Calculated properties

At the DFT-PBEsol level, TiTaNb2 in P4mm shows a V/N of 17 Å³/atom. According to DFT-PBEsol, Ti2CS in P63/mmc (at 5 GPa) has a V/N of 12 Å³/atom. In the lab, Ti2CS (P63/mmc) at ambient pressure shows a volume of 12.49 Å³/atom (diffraction). According to rSCAN, hexagonal diamond Si has a V/N of 20 Å³/atom. Experiment gives Si (Fd-3m) a volume of 20.02 Å³/atom (298 K, diffraction). At the DFT-PBEsol level, Na4H3F in Pm-3m shows a V/N of 13 Å³/atom. According to DFT-PBE, Cu has a V/N of 12 Å³/atom. Experiment gives Cu (Fm-3m) a volume of 11.50 Å³/atom (diffraction). According to DFT (LDA), CuInTe2 in I-42d has a V/N of 28 Å³/atom. As measured, it has a volume of 29.33 Å³/atom (diffraction). At the DFT-PBEsol level, the lutetium indium oxide LuInO₃ in R3̄c, no. 167 shows a V/N of 14 Å³/atom. According to DFT-r2SCAN, NaSbF6 in Fm-3m has a V/N of 18 Å³/atom. Experimentally, it has a volume of 17.13 Å³/atom (diffraction). At the PET-MAD-S 1.6 (machine-learned potential) level, the scandium gallium nitride Sc₂GaN₃ in Immm, no. 71 shows a V/N of 11 Å³/atom. According to PET-MAD-S 1.6 (machine-learned potential), the gold sulfide Au₂S in Pn3̄m, no. 224 (P = 4 GPa) has a V/N of 24 Å³/atom. Measurements on Au2S (Pn-3m) at ambient pressure find a volume of 21.09 Å³/atom (diffraction). According to DFT-PBEsol, the cadmium zinc selenide CdZn₂Se₃ in I4̄m2, no. 119 has a V/N of 24 Å³/atom. At the MEAM (force field) level, L12 Cu3Pd in Pm-3m shows a V/N of 12 Å³/atom. Experiment gives it a volume of 12.56 Å³/atom (diffraction). At the PET-OMat-S (machine-learned potential) level, anatase TiO₂ shows a V/N of 12 Å³/atom. In experiments on it, the volume is 11.36 Å³/atom (diffraction). At the GFN1-xTB (tight binding) level, Ag in Fm-3m (at 3 GPa) shows a V/N of 18 Å³/atom. When Ag (Fm-3m) at ambient pressure is measured, the volume is 17.05 Å³/atom (293 K, diffraction). According to Stillinger-Weber (force field), zinc blende CdS in F4̄3m, no. 216 (under biaxial strain of +4.5% in the (001) plane) has a V/N of 26 Å³/atom. In the lab, unstrained CdS (F-43m) shows a volume of 24.81 Å³/atom (diffraction). According to DFT-PBEsol, IrCu in P-6m2 has a V/N of 13 Å³/atom.